Calculated properties

GaBi (space group Pm-3m) by r2SCAN → mean atomic volume 25.4 Å³/atom
L10 AuCu, [110] axis strained uniaxially by -0.8% by vdW-DF3-opt2 → mean atomic volume 14.5 Å³/atom; vs expt.: unstrained AuCu (P4/mmm): volume 14.39 Å³/atom (diffraction)
LaPdInGa2 (space group Imm2), biaxial ε_∥ = +4.5%, (100) plane by PBEsol → mean atomic volume 22.0 Å³/atom
In5PAs3Sb (space group Imm2) by HSE06 → mean atomic volume 29.1 Å³/atom
Co3PtNi2 (space group P2/m), [010] axis strained uniaxially by +1.5% by r2SCAN → mean atomic volume 11.8 Å³/atom
PbTe (space group Pm-3m) by OFR2 → mean atomic volume 30.3 Å³/atom; vs expt.: PbTe (Fm-3m): volume 33.61 Å³/atom (298 K, diffraction)
Cd3Al2S5Se (space group R3) by SevenNet-l3i5 (machine-learned potential) → mean atomic volume 25.6 Å³/atom
In3GaAs2Sb2 (space group Fmm2), biaxial ε_∥ = -1.5%, (001) plane by PBEsol → mean atomic volume 29.2 Å³/atom
W3Co2Al3 (space group P-62m), biaxial ε_∥ = +1.2%, (11-20) plane by r2SCAN → mean atomic volume 14.4 Å³/atom
Sr2Ag2PSb (space group P-6m2), external pressure of 0.5 GPa by PBEsol → mean atomic volume 24.8 Å³/atom
Cs2LiNF6 (space group Fm-3m), external pressure of 9 GPa by PBEsol → mean atomic volume 12.8 Å³/atom
In2GaAlSb2As2 (space group Cm) by PET-OMat-S+D3(BJ) (machine-learned potential) → mean atomic volume 28.6 Å³/atom
Ca2Ni6SnC (space group R-3m) by PBEsol → mean atomic volume 14.7 Å³/atom
ZrTi2N3 (space group I4/mmm) by r2SCAN → mean atomic volume 10.5 Å³/atom
Nb2ZrSeTe5 (space group P3m1), biaxial ε_∥ = -2.4%, (0001) plane by rev-vdW-DF2 → mean atomic volume 26.0 Å³/atom
Cu2MgCl4 (space group Aem2), external pressure of 2 GPa by GFN1-xTB (tight binding) → mean atomic volume 20.8 Å³/atom
ZrRuSi (space group Pnma) by HSE06 → mean atomic volume 16.0 Å³/atom; vs expt.: ZrRuSi (P-62m): volume 15.78 Å³/atom (diffraction)
FeCo6Pt7 (space group C2/m), biaxial ε_∥ = +1%, (001) plane by PET-OMat-S (machine-learned potential) → mean atomic volume 13.7 Å³/atom
Ba4N2BrI (space group R-3m) by PBEsol → mean atomic volume 29.3 Å³/atom
Sr2Pt4AgSb3 (space group P-4m2), [001] axis strained uniaxially by -3% by PET-MAD-S 1.6 (machine-learned potential) → mean atomic volume 22.6 Å³/atom
Li3VO4 (space group I-42m) by r2SCAN → mean atomic volume 10.5 Å³/atom; vs expt.: Li3VO4 (Pmn21): volume 10.65 Å³/atom (diffraction)
In4AsSb3 (space group Pmm2) by r2SCAN → mean atomic volume 33.5 Å³/atom
Hf2SnO (space group Cc) by HSE06 → mean atomic volume 18.2 Å³/atom
FeCoPtNi (space group Pmmm), [010] axis strained uniaxially by +1% by EAM (force field) → mean atomic volume 11.7 Å³/atom
Sr3V2O8 (space group R-3m) by r2SCAN → mean atomic volume 14.1 Å³/atom; vs expt.: volume 14.10 Å³/atom (diffraction)
HfCoGe2 (space group P4/nmm) by r2SCAN → mean atomic volume 15.6 Å³/atom
Pb2Hg3SnS6 (space group P3m1) by M06-SX → mean atomic volume 23.5 Å³/atom
Ag3SO4F (space group P-43m) by SevenNet-l3i5 (machine-learned potential) → mean atomic volume 14.6 Å³/atom
Al4NPAs2 (space group P-4m2) by LDA → mean atomic volume 17.9 Å³/atom
MgScPt4Ga2 (space group Amm2) by MACE-MPA-0 (machine-learned potential) → mean atomic volume 16.7 Å³/atom
rutile SnO2, biaxial ε_∥ = -2.25%, (100) plane by PBEsol → mean atomic volume 12.0 Å³/atom; vs expt.: unstrained SnO2 (P42/mnm): volume 11.91 Å³/atom (diffraction)
Zr4HfSiN2 (space group P-6m2), +2.4% biaxial strain in the (0001) plane by PBEsol → mean atomic volume 16.7 Å³/atom